Computed values

HSE06+D3(BJ) gives a sheet of Sb2Se2Te (remark: doubtful) a conduction band minimum below the vacuum level of 4.65 eV.
DFT-PBE gives the Ho-V-Fe compound HoV2Fe10 [Immm, orthorhombic] a length of lattice vector a of 4.674 Å, a length of lattice vector b of 8.406 Å and a cell length c of 8.485 Å.
PBE+D3 gives trigonal tellurium [P3121, trigonal] (at 4 GPa) an average volume per atom of 30.5 Å3/atom. When Te (P3121) at ambient pressure is measured, the volume is 34.00 Å³/atom (diffraction).
DFT-PBEsol predicts that Y2Ni3SbCl [R3m] has a ΔHf of -0.56 eV/atom.
DFT-PBEsol predicts that the Mn-Fe compound MnFe3 [R-3m, rhombohedral] has an average volume per atom of 10.9 Å3/atom.
vdW-DF gives PbSnSeTe [R3m, rhombohedral] an average volume per atom of 35.3 Å3/atom.
MACE-MPA-0 (machine-learned potential) gives ordered PbS0.5Se0.5 [R-3m, rhombohedral] (at 0.5 GPa) (remark: without LO-TO splitting) an ω_max(Γ) of 182 1/cm.
SCAN predicts that Sn3Si [P3m1] (-2% biaxial strain in the (0001) plane) (remark: doubtful: the cell isn't fully relaxed) has an average volume per atom of 30.1 Å3/atom.
DFT-PBE gives WMoCSi [Pmm2, orthorhombic] a distance from Mo to its farthest first-shell neighbor of 2.497 Å.
r2SCAN+rVV10 gives nickel dibromide [R-3m, rhombohedral] a maximum local spin moment of 1.496 Bohr magnetons. Experimentally, it has an ordered moment of 2 μB (CdCl2 type, for Ni).
PET-OMat-S (machine-learned potential) gives SnSi5C4Ge2 [P3m1, trigonal] an average volume per atom of 14.5 Å3/atom.
rev-vdW-DF2 predicts that hexagonal boron nitride (-0.5% isotropic strain within the (0001) plane) has a calculated lowest direct bandgap of 3.562 eV. Experimentally, BN (hexagonal (layered), P63/mmc) has a smallest direct gap of 6.42 eV (film, 300 K, photocurrent excitation spectroscopy).
Stillinger-Weber (force field) predicts that Hg5Zn3S4Se4 [Cm] has a K0 of 69 GPa.
PBE0@PBE predicts that GeSi15 [Amm2] (+0.5% biaxial strain in the (010) plane) has a calculated lowest direct bandgap of 1.870 eV.
DFT-r2SCAN gives Si4C3Ge [R3m, rhombohedral] (remark: doubtful: it includes the strain energy of another functional's geometry) a ΔHf of 0.03 eV/atom.
HSE06@PBE gives Al3GaSb2As2 [Fmm2, orthorhombic] (+1.6% isotropic strain within the (001) plane) a calculated VBM–CBM gap of 1.02 eV.